WMgNa4O6 (space group #2) by the RPA on the volume (on PBEsol's orbitals) -> volume by the RPA 11.41 Å³ per atom
CdSrCs2I6 (space group #87) by the RPA on the volume (on r2SCAN's orbitals) -> volume by the RPA 44.60 Å³ per atom
β-iron monoboride by the RPA on the volume (on r2SCAN's orbitals) -> volume by the RPA 8.28 Å³ per atom [measured: volume 8.23 Å³/atom (300 K, diffraction)]
Y2CaPo4 (space group #12) by the RPA on the volume (on r2SCAN's orbitals) -> volume by the RPA 36.26 Å³ per atom
SnCaCl6 (space group #148) by the RPA on the volume (on r2SCAN's orbitals) -> volume by the RPA 25.64 Å³ per atom
Si2O3NH (space group #160) by the RPA on the volume (on r2SCAN's orbitals) -> volume by the RPA 15.65 Å³ per atom
Ba3H4 (space group #193) by the RPA on the volume (on r2SCAN's orbitals) -> volume by the RPA 22.66 Å³ per atom
ScNaK2O3 (space group #67) by the RPA on the volume (on PBEsol's orbitals) -> volume by the RPA 18.02 Å³ per atom
BeB9O13(OH)3 (space group P1) by the RPA on the volume (on r2SCAN's orbitals) -> volume by the RPA 7.00 Å³ per atom
Mg2Cd3S5 (space group C2) by the RPA on the volume (on r2SCAN's orbitals) -> volume by the RPA 23.84 Å³ per atom
Ru7Si8 (space group P1) by the RPA on the volume (on r2SCAN's orbitals) -> volume by the RPA 13.51 Å³ per atom
Ga8O18B4 (space group #8) by the RPA on the volume (on r2SCAN's orbitals) -> volume by the RPA 11.34 Å³ per atom
Be17Ru2 (space group #187) by the RPA on the volume (on r2SCAN's orbitals) -> volume by the RPA 8.58 Å³ per atom
AlPt3O2 (space group #164) by the RPA on the volume (on r2SCAN's orbitals) -> volume by the RPA 12.14 Å³ per atom
bismuth uranate (Bi2UO6) (space group #164) by the RPA on the volume (on r2SCAN's orbitals) -> volume by the RPA 13.83 Å³ per atom
UIr2 (space group P63/mmc) by the RPA on the volume (on r2SCAN's orbitals) -> volume by the RPA 17.14 Å³ per atom [measured: UIr2 (Fd-3m): volume 17.64 Å³/atom (diffraction)]